In the lab, unstrained Zn2SiO4 (R-3) shows a volume of 12.42 Å³/atom (diffraction). When Zn2SiO4 in I-42d, No. 122 (+1.5% biaxial strain in the (001) plane) is calculated with r²SCAN, the mean atomic volume is 11.5 Å3/atom.